Computed values

Compound	Symmetry	System	Theory	Remark	V/N [Å³/atom]	measured
tetragonal Al₄Pt₃IrSr₂	P4̄m2	-	PBEsol	-	19.1	-
tetragonal AlCd₃Pt₄	I4/mmm	-	LDA	-	15.7	-
monoclinic BiSn₃Ni₄	Cm	-	PBEsol	-	17.2	-
orthorhombic Mo₇Ti	Cmmm	biaxial ε_∥ = -1%, (100) plane	r2SCAN	-	15.5	-
rhombohedral AlIn₃YN₅	R3m	-	HISS	-	14.7	-
MnCo3Pt2Ni2	P-4m2	-	HSE06	-	13.0	-
orthorhombic MgHg₃S₄	Amm2	-	BEEF-vdW	-	26.6	-
trigonal LiCsTeSe	P3m1	-	r2SCAN	-	36.8	-
hexagonal In₄AuNiLa₁₂	P6̄2m	-	r2SCAN	-	31.7	-
Fe2B	I4/mcm	-2.4% biaxial strain in the (001) plane	SevenNet-0 (machine-learned potential)	-	8.8	unstrained Fe2B (I4/mcm): volume = 9.24 Å³/atom (diffraction)
rhombohedral TcF₆	R3̄	pressurized to 2 GPa	r2SCAN+D3(BJ)	-	12.2	-
cubic CuHf₃	Pm3̄m	-	r2SCAN	-	19.2	-
tetragonal BiZnPd₅	P4/mmm	biaxial ε_∥ = +1%, (001) plane	r2SCAN	-	17.2	-
rhombohedral Al₃InPSb₃	R3m	-	SevenNet-l3i5 (machine-learned potential)	-	29.4	-
rhombohedral InMg₂SbO₆	R3	-	LAK	-	11.3	-
monoclinic SnZr₂SSe₅	Cm	biaxial ε_∥ = +0.8%, (001) plane	PET-MAD-S 1.6+D3(BJ) (machine-learned potential)	-	25.5	-
rhombohedral Ru₂Ge₃	R3̄c	biaxial ε_∥ = +1%, (101̄0) plane	HSE06	-	16.9	unstrained Ru2Ge3 (Pbcn): volume = 14.68 Å³/atom (diffraction)
tetragonal Pd₂Ti	I4/mmm	-	r2SCAN	-	15.3	-
tetragonal Cu₃Ag₅	I4mm	-	HSE06	-	15.6	-
orthorhombic PtW₃Nb₂	Cmmm	-	r2SCAN	-	16.4	-
trigonal Hf₃SSe₂Te₃	P3m1	biaxial ε_∥ = +1.6%, (0001) plane	r2SCAN+rVV10	-	28.0	-
CoPt2Ni9	P4/mmm	+0.8% uniaxial strain along [100]	EAM (force field)	-	11.3	-
orthorhombic perovskite ZrSrO₃	Pnma	+2.4% axial strain in the [100] direction	rigid-ion Morse (force field)	-	14.2	unstrained ZrSrO3 (Pnma): volume = 13.79 Å³/atom (diffraction)
Hf3TiTa4Si4	Amm2	-2% uniaxial strain along [010]	BEEF-vdW	-	17.4	-
tetragonal In₉LaCa₂	I4/mmm	I4/mmm chemical order, 67% hetero-pairs	PBEsol	-	25.3	-
hexagonal BeSe	P6₃/mmc	pressurized to 2 GPa	GFN1-xTB (tight binding)	-	14.8	-
trigonal TaZrC₂	P3̄m1	-	PBEsol	-	11.8	-
hexagonal InAu₃Cu₃Ag	P6̄m2	pressurized to 9 GPa	optPBE-vdW	-	15.6	-
monoclinic Pb₃Ag₇	C2/m	-	SevenNet-l3i5 (machine-learned potential)	-	21.7	-
tetragonal FeCuCaGe₂	I4̄m2	-	PET-OMat-S (machine-learned potential)	not the ground state	17.5	-
B19 PtTi	-	-	PET-MAD-S 1.6 (machine-learned potential)	-	15.4	PtTi (Pm-3m): volume = 16.26 Å³/atom (diffraction)
WIr5	Amm2	+2.4% biaxial strain in the (100) plane	PET-MAD-S 1.6 (machine-learned potential)	-	15.1	-